Computed values

Q: What does r²SCAN give for tetragonal SrAu2ZnSi (I-4m2)?
A: The mean atomic volume is 20.9 Å³ per atom.

Q: What does r2SCAN+rVV10 give for Sr2Mg2Bi3 (C2/m)?
A: The mean atomic volume is 32.8 Å³ per atom.

Task: estimate the r²SCAN result for SrPb3F8 (I4/mmm).
Answer: mean atomic volume 17.0 Å³ per atom

Task: estimate the r2SCAN+U+rVV10 result for Sr2Bi2CuO6 (Bi2201) (Cccm).
Answer: mean atomic volume 15.8 Å³ per atom

Task: estimate the r²SCAN result for rhombohedral Mn6CN (R-3).
Answer: mean atomic volume 11.9 Å³ per atom

Task: estimate the r2SCAN+rVV10 result for triclinic CuC3H6S3I (P-1).
Answer: mean atomic volume 14.6 Å³ per atom
As measured, it has a volume of 15.49 Å³/atom (293 K, diffraction).

Task: estimate the r2SCAN+rVV10 result for tetragonal Ba3SrS4 (P4/mmm).
Answer: mean atomic volume 31.4 Å³ per atom

Task: estimate the r²SCAN result for orthorhombic YbAsS (Pnma).
Answer: mean atomic volume 21.6 Å³ per atom

Q: What does r²SCAN give for monoclinic ScZrMo2C3 (Cm)?
A: The mean atomic volume is 13.1 Å³ per atom.

Task: estimate the r2SCAN+rVV10 result for orthorhombic TlAuPuSe3 (Cmcm).
Answer: mean atomic volume 26.3 Å³ per atom

Q: What does r2SCAN+U give for orthorhombic NiP2TeO9 (Pnma)?
A: The mean atomic volume is 13.2 Å³ per atom.

Task: estimate the r²SCAN result for La2Pt4AuGa3 (P-4m2).
Answer: mean atomic volume 19.8 Å³ per atom

Q: What does r²SCAN give for WMo (P-1)?
A: The mean atomic volume is 15.8 Å³ per atom.

Q: What does r2SCAN+rVV10 give for hexagonal Li2Ba2AsP (P-6m2)?
A: The mean atomic volume is 26.2 Å³ per atom.

Task: estimate the r²SCAN result for hexagonal Y4C2TeS (P-6m2).
Answer: mean atomic volume 20.8 Å³ per atom

Q: What does r²SCAN give for hexagonal Ca3PdGa3Si2 (P-62m)?
A: The mean atomic volume is 19.8 Å³ per atom.